DFT results

With DFT-r2SCAN, we obtain for cubic Laves phase Rh2La a V/N of 19 A^3/atom. When it is measured, the volume is 18.63 Å³/atom (diffraction).

Calculations on rock-salt potassium chloride in Fm-3m, cubic (on the r2SCAN+rVV10 structure) with DFT-r2SCAN yield an ε_inf of 2.28. Measurements on KCl (Fm-3m) find an electronic permittivity of 2.13 (NaCl type).